Simulation summary

crystal & space group & system & experimental value & functional & remark & result \\
\hline
cubic DyGaO$_{3}$ (dysprosium orthogallate) & Ia$\bar{3}$ & - & - & hybrid DFT (HSE06) & 4f levels left out & computed least direct gap 5.20 eV \\
tetragonal CuGaO$_{2}$ (copper(I) gallium oxide) & I$\bar{4}$2d & - & CuGaO2 (R-3m): density = 6.034 g/cm³ (X-ray); CuGaO2 (Pna21): band gap = 1.47 eV (powder, diffuse reflectance absorption edge) & HSE06+D3 & - & computed least direct gap 0.53 eV; computed band gap with spin-orbit coupling 0.50 eV; density 5.93 g/cm³; energy above competing phases 155 meV/atom \\
orthorhombic Mg$_{2}$SiO$_{4}$ (dimagnesium silicate) & Imma & - & Mg2SiO4 (forsterite, Pnma): band gap = 7.8 eV; Mg2SiO4 (phase not stated): density = 3.21 g/cm³ (orthorhombic) & hybrid DFT (HSE06) & - & computed least direct gap 6.27 eV; density 3.44 g/cm³; energy above competing phases 58 meV/atom \\
monoclinic MgNa$_{2}$SiTe$_{4}$ & Pc & - & - & hybrid DFT (HSE06) & - & computed least direct gap 2.82 eV; computed band gap with spin-orbit coupling 2.57 eV; density 3.54 g/cm³; energy above competing phases 43 meV/atom \\
Cu2SiO3 & Immm & no spin & - & hybrid DFT (HSE06) & - & computed least direct gap 3.38 eV; density 2.24 g/cm³ \\
tetragonal BaTeSe$_{2}$ & P$\bar{4}$2$_{1}$m & - & - & hybrid DFT (HSE06) & - & computed least direct gap 1.85 eV; computed band gap with spin-orbit coupling 1.81 eV \\
MgTiN2 & R-3m & - & - & hybrid DFT (HSE06) & - & computed least direct gap 2.59 eV; density 4.30 g/cm³; energy above competing phases -122 meV/atom \\
triclinic Sn$_{15}$Ti$_{8}$TeO$_{48}$ & P1 & - & - & hybrid DFT (HSE06) & - & computed least direct gap 2.97 eV; computed band gap with spin-orbit coupling 2.81 eV; density 6.09 g/cm³; energy above competing phases 45 meV/atom \\